Computed values

AgAu4I5 (C2)
functional: DFT (r2SCAN)
formation energy: -0.10 eV per atom

TiNb2C3 (P-3m1)
functional: DFT (r2SCAN)
formation energy: -0.76 eV per atom

trigonal YOF
functional: r2SCAN+rVV10
formation energy: -4.27 eV per atom
measured: formation enthalpy = -1235 kJ/mol, or -4.266 eV/atom (powder, 298 K, oxide melt drop solution calorimetry)

LiSiAsTe (Pca2_1)
functional: DFT (r2SCAN)
formation energy: -0.48 eV per atom